* Ag2In (space group P63/mmc): optB88-vdW mean atomic volume 19.8 A^3/atom
* Pt2GeSi (space group Pmn21), -1% biaxial strain in the (010) plane: SevenNet-l3i5 (machine-learned potential) mean atomic volume 16.1 A^3/atom
* face-centered cubic elemental lithium: r2SCAN mean atomic volume 21.0 A^3/atom [experimental value: volume 21.35 Å³/atom (diffraction)]
* SbNbO4 (space group P2_1/c, No. 14), started as P-1: r2SCAN mean atomic volume 14.0 A^3/atom [experimental value: SbNbO4 (Pna21): volume 13.47 Å³/atom (diffraction)]
* MoReSe4 (space group P-6m2, No. 187), at 2 GPa: PBE+D3(BJ) mean atomic volume 18.7 A^3/atom
* EuCa9Mg5As10 (space group Cm, No. 8): PBE+U mean atomic volume 25.4 A^3/atom
* VMoS4 (space group P-6m2, No. 187): PBE+D3(BJ) mean atomic volume 16.9 A^3/atom
* δ-molybdenum mononitride (space group P6_3mc, No. 186), -2.4% biaxial strain in the (0001) plane: SevenNet-l3i5 (machine-learned potential) mean atomic volume 9.9 A^3/atom [experimental value: unstrained MoN (P63mc): volume 10.01 Å³/atom (diffraction)]